{"formula": "Sn3TiSSe7", "sg": "P3m1", "xc": "DFT-LDA", "V/N [A^3/atom]": 23.2}
{"formula": "Al3InPAs3", "sg": "Pmm2", "case": "under uniaxial strain of -1.6% in the [001] direction", "xc": "HSE06 hybrid DFT", "unit cell dimension a [angstrom]": 4.067, "unit cell dimension b [angstrom]": 4.068, "length of lattice vector c [angstrom]": 11.29, "mass per unit volume [g/cc]": 4.015, "average nearest-neighbor distance [angstrom]": 2.452, "minimum first-shell distance around In [angstrom]": 2.593}
{"formula": "C4N5O3", "sg": "P-1", "case": "at 4.5 GPa", "xc": "DFT-LDA", "V/N [A^3/atom]": 9.5}
{"formula": "PtHf3", "sg": "Cmcm", "case": "at the lattice parameters of Hf3Co", "xc": "r2SCAN meta-GGA", "average nearest-neighbor distance [angstrom]": 2.687, "average of the 6 shortest interatomic distances from the Pt site [angstrom]": 2.695}
{"formula": "Mn2Cd2SSe3", "sg": "P1", "xc": "TPSS", "remark": "doubtful: it includes the strain energy of another functional's geometry", "formation energy from the elements [eV atom⁻¹]": -0.54}
{"formula": "Ti2ZrGeO8", "sg": "Cm", "xc": "DFT-LDA", "calculated minimum vertical band gap [eV]": 2.882}
{"formula": "NaCl-type cadmium(II) telluride", "case": "under biaxial strain of +0.75% in the (110) plane", "xc": "AM05", "density of states within about 0.2 eV of the Fermi energy [states/eV per atom]": 0.482, "average vF [10⁵ m/s]": 5.853, "strain energy Es [meV/atom]": 0.698, "avg. in-plane stress (+ = tension) [GPa]": 0.569}
{"formula": "HfAu2SSe2", "sg": "C2/m", "xc": "r2SCAN meta-GGA", "formation energy from the elements [eV atom⁻¹]": -0.70}
{"formula": "ZnPb2O2Cl2", "sg": "C2/m", "xc": "DFT-LDA", "remark": "doubtful: it includes the strain energy of another functional's geometry", "formation energy from the elements [eV atom⁻¹]": -1.45}
{"formula": "MnSrSO6", "sg": "P312", "xc": "HSE06 hybrid DFT", "elastic Debye temperature θD [K]": 581.3}
{"formula": "CaAg2I4", "sg": "C2/m", "xc": "LAK", "remark": "doubtful: it includes the strain energy of another functional's geometry", "formation energy from the elements [eV atom⁻¹]": -1.15}
{"formula": "SnVS2Se2", "sg": "P-6m2", "xc": "r²SCAN+rVV10", "net magnetization [μB per atom]": 0.21}
{"formula": "W3Cr2", "sg": "P4/mmm", "xc": "PET-OMat-S (machine-learned potential)", "V/N [A^3/atom]": 14.4}
{"formula": "Sn3ZnS4", "sg": "R-3m", "xc": "r2SCAN meta-GGA", "density of states within about 0.2 eV of the Fermi energy [states/eV per atom]": 0.069}
{"formula": "BiSrCsBr6", "sg": "P-31c", "xc": "HSE06 hybrid DFT", "V/N [A^3/atom]": 45.9}
{"formula": "wolfram (W)", "sg": "Fd-3m", "case": "under biaxial strain of +0.75% in the (001) plane", "xc": "r2SCAN meta-GGA", "V/N [A^3/atom]": 16.7, "experimental value": "unstrained W (Im-3m): volume = 15.85 Å³/atom (298 K, diffraction)"}
{"formula": "diamond cubic elemental silicon", "sg": "Fd-3m", "xc": "DFT (PBEsol)", "incompressibility [GPa]": 94, "experimental value": "bulk modulus = 98 GPa (cubic diamond, 298 K)"}
{"formula": "K2SI3Br3", "sg": "Fmm2", "xc": "DFT (PBEsol)", "remark": "doubtful", "reciprocal of the direction-averaged inverse hole effective mass [m_e]": 0.696}
{"formula": "lead zirconium oxide (PbZrO3)", "sg": "P2_1/m", "case": "under uniaxial strain of -2.4% in the [010] direction", "xc": "HSE06 hybrid DFT", "largest Pb–ligand distance in the first coordination shell [angstrom]": 2.320, "mean transverse normal strain [%]": 0.560}
{"formula": "CoPt2Cu", "sg": "P4/mmm", "xc": "DFT (PBEsol)", "density of states within about 0.2 eV of the Fermi energy [states/eV per atom]": 0.743, "average vF [10⁵ m/s]": 4.268, "spin polarization near the Fermi level [%]": -41.85, "Voigt–Reuss–Hill shear modulus [GPa]": 102.9, "Young's modulus E in the Hill approximation [GPa]": 269.9, "C11 [GPa]": 425.8}
{"formula": "GaTi3C", "sg": "Pm-3m", "case": "under biaxial strain of -1.5% in the (001) plane", "xc": "DFT-LDA", "calculated energy gap [eV]": 0.00}
{"formula": "L10 FeNi", "xc": "r2SCAN meta-GGA", "net magnetization [μB per atom]": 1.77, "experimental value": "FeNi (alloy, Fm-3m): saturation moment per atom = 1.64 μB (magnetic induction)"}
{"formula": "Ga2Co4FeMn", "sg": "R3m", "xc": "MACE-MPA-0 (machine-learned potential)", "V/N [A^3/atom]": 11.9}
{"formula": "Al2Ni2PtIrTi2", "sg": "P-4m2", "xc": "HSE06 hybrid DFT", "density of states within about 0.2 eV of the Fermi energy [states/eV per atom]": 0.574}
{"formula": "VZrN2", "sg": "P3m1", "case": "under biaxial strain of -1% in the (0001) plane", "xc": "r2SCAN meta-GGA", "relative change in the (0001) interplanar spacing [%]": 0.859}
{"formula": "Cd7Se3Te4", "sg": "R3m", "xc": "DFT (PBEsol)", "V/N [A^3/atom]": 31.6}
{"formula": "PbK2F2I4", "sg": "I4/mmm", "xc": "DFT-LDA", "conduction-band effective mass [m_e]": 0.35}
{"formula": "Y4SeTe5", "sg": "C2/m", "xc": "HSE06 hybrid DFT", "remark": "doubtful", "calculated energy gap [eV]": 0.31}
{"formula": "Ge3SSe3Te2", "sg": "P3m1", "xc": "r²SCAN+D3(BJ)", "density of states within about 0.2 eV of the Fermi energy [states/eV per atom]": 0.424}
{"formula": "CaLaIrZn", "sg": "Amm2", "xc": "DFT-LDA", "density of states within about 0.2 eV of the Fermi energy [states/eV per atom]": 0.698, "average vF [10⁵ m/s]": 3.431}
{"formula": "CuMgNa2F6", "sg": "R3", "xc": "SevenNet-0 (machine-learned potential)", "V/N [A^3/atom]": 12.4}
{"formula": "SnNi6Cr", "sg": "P4/mmm", "xc": "PBEsol+SOC", "density of states within about 0.2 eV of the Fermi energy [states/eV per atom]": 0.935, "maximum local spin moment [μ_B]": 1.700, "largest magnitude of the atomic orbital moment μL [μ_B]": 0.012}